We ran GGA-PBEsol on BaMnO2 (P3121) and found that its volume is 16.6 Å³/atom.
When HfZrSe10 (Amm2) is calculated with HSE06+D3(BJ), the volume is 24.5 Å³/atom.
We ran revTPSS on LiAgCrO4 (I-4) (uniaxial strain ε = +1.2% along [001]) and found that its volume is 14.8 Å³/atom.
We ran r2SCAN meta-GGA on ScRh4In3 (Pmmm) and found that its volume is 16.5 Å³/atom.
When LiC2O2 (C2/m) is calculated with MACE-MPA-0 (machine-learned potential), the volume is 11.7 Å³/atom.
When Mg2Ge (Pnma) is calculated with CHGNet 0.3.0 (machine-learned potential), the volume is 20.6 Å³/atom.
We ran vdW-DF3-opt1 on Li2TeCl6 (P-31c) and found that its volume is 22.6 Å³/atom.
When In3Ga4SbAs6 (R3m) is calculated with PET-OMat-S (machine-learned potential), the volume is 27.2 Å³/atom.
We ran GGA-PBEsol on FeAu7 (Fm-3m) and found that its volume is 16.8 Å³/atom.
We ran r2SCAN meta-GGA on Al2NAs (R-3m) and found that its volume is 15.4 Å³/atom.
When CoCrCl6 (R-3) is calculated with GGA-PBEsol, the volume is 19.2 Å³/atom.
We ran HSE06 hybrid DFT on HgPb4Se5 (R-3m) and found that its volume is 28.0 Å³/atom.
We ran r2SCAN meta-GGA on NpPd5Al2 (I4/mmm) (remark: not the ground state) and found that its volume is 16.1 Å³/atom.
We ran r2SCAN meta-GGA on HfZrPt12In2 (I4/mmm) (under biaxial strain of +1.5% in the (110) plane) and found that its volume is 16.4 Å³/atom.
When Ba2BiBr (R-3m) is calculated with WC, the volume is 41.2 Å³/atom.
We ran r2SCAN meta-GGA on CuAu-ordered CuGaS2 (P-4m2) and found that its volume is 18.6 Å³/atom. Experimentally, CuGaS2 (I-42d) has a volume of 18.72 Å³/atom (diffraction).
When Mn5Co (Pmmm) is calculated with SevenNet-l3i5 (machine-learned potential), the volume is 10.9 Å³/atom.
We ran r2SCAN meta-GGA on Mn5Pt4Au (P4/mmm) (without spin polarization) and found that its volume is 13.1 Å³/atom.
When cubic BaTiO3 (Pm-3m) is calculated with r2SCAN+D3(BJ)-ATM, the volume is 12.7 Å³/atom. In the lab, it shows a volume of 12.89 Å³/atom (diffraction).
When RhCu4Al5 (C2/m) (under biaxial strain of +3% in the (010) plane) is calculated with r2SCAN+rVV10, the volume is 14.4 Å³/atom.
When YFe2Al2 (I4/mmm) is calculated with vdW-DF-cx, the volume is 15.9 Å³/atom.
We ran SevenNet-l3i5 (machine-learned potential) on Ba2Ni3PdP8 (P-4m2) and found that its volume is 18.4 Å³/atom.
We ran HSE12s+SOC on fergusonite LuNbO4 (uniaxial strain ε = -1% along [010]) and found that its volume is 11.7 Å³/atom.
We ran HSE06 hybrid DFT on B2 RuAl (Pm-3m) (under biaxial strain of -1.6% in the (110) plane) and found that its volume is 12.9 Å³/atom. Experimentally, unstrained RuAl (Pm-3m) has a volume of 13.39 Å³/atom (diffraction).
When NaFeF3 (Cmcm) (+1% uniaxial strain along [010]) is calculated with SevenNet-0 (machine-learned potential) (remark: doubtful: it relaxed to a cell whose proportions differ from the given one's by over 8%), the volume is 12.5 Å³/atom. As measured, unstrained NaFeF3 (Cmcm) has a volume of 11.95 Å³/atom (300 K, diffraction).
When FePdSe4 (P21/c) is calculated with GGA-PBEsol, the volume is 17.2 Å³/atom.
When double perovskite La2ZnIrO6 (under 2.5 GPa pressure) is calculated with MACE-MPA-0 (machine-learned potential), the volume is 12.8 Å³/atom.
We ran PET-OMat-S (machine-learned potential) on wurtzite InP (P63mc) (under biaxial strain of -2.4% in the (10-10) plane) and found that its volume is 25.6 Å³/atom. As measured, unstrained InP (F-43m) has a volume of 25.03 Å³/atom (diffraction).
We ran GGA-PBEsol on Hg2AgSb (Amm2) and found that its volume is 27.0 Å³/atom.
When In5GaP4Sb2 (Cm) (+0.8% biaxial strain in the (001) plane) is calculated with r2SCAN meta-GGA, the volume is 27.9 Å³/atom.
We ran r2SCAN-L on BaCa3O4 (Cmmm) (under 3 GPa pressure) and found that its volume is 15.2 Å³/atom.
When fcc Co is calculated with GGA-PBEsol, the volume is 10.4 Å³/atom. In experiments on it, the volume is 11.13 Å³/atom (diffraction).